Calculated properties

Compound, Symmetry, Method, Mean atomic volume [Å3/atom], observed
monoclinic Zr2PtSe3STe2, No. 8, BEEF-vdW, 27.6, -
pilsenite (Bi4Te3), R-3m, PBEsol, 33.7, volume = 34.22 Å³/atom (diffraction)